| Compound | Space group | Method | Remark | Calculated VBM–CBM gap [eV] | measured |
|---|---|---|---|---|---|
| CsSnSb | Imm2, no. 44 | HSE06 | - | 1.20 | - |
| Li3MoO4(OH) | Cc, no. 9 | HSE06 | - | 4.15 | - |
| K2CuSbCl6 | Fm-3m | HSE06 | - | 1.61 | - |
| B2 TbMg | - | r2SCAN | 4f levels left out | 0.00 | - |
| LiBi(CO3)2 | P2_1/m, no. 11 | DD-r2SCANH with spin-orbit coupling | - | 5.56 | - |
| AgAlO2 | Pna21 | r2SCAN | - | 1.28 | band gap 2.83 eV |
| TlAgS | Pnma, no. 62 | HSE06 | - | 1.37 | - |
| ordered YOI0.5Br0.5 | P4mm, no. 99 | HSE06 | - | 4.54 | - |
| Hf2TcOs | Fm-3m, no. 225 | r2SCAN | - | 0.00 | - |
| Hf2Nb(SH)S5 | Cm, no. 8 | HSE06 | - | 0.56 | - |
| B4N4Te3 | P2, no. 3 | r2SCAN | - | 1.38 | - |
| Ca3PN | R-3c, no. 167 | GW (G₀W₀@r2SCAN) | - | 2.28 | - |
| CdTi(BO3)2 | P-31c, no. 163 | HSE06 | - | 4.50 | - |
| TeO2 | P-421m | r2SCAN+D4 | - | 3.17 | TeO2 (α, P41212): optical gap 3.75 eV |
| antimony selenoiodide (SbSeI) | P3m1, no. 156 | HSE06 | - | 1.59 | SbSeI (Pnma): band gap 1.66 eV (indirect) |
| Cs2AlH5 | P4/mmm, no. 123 | QSGW | - | 5.37 | - |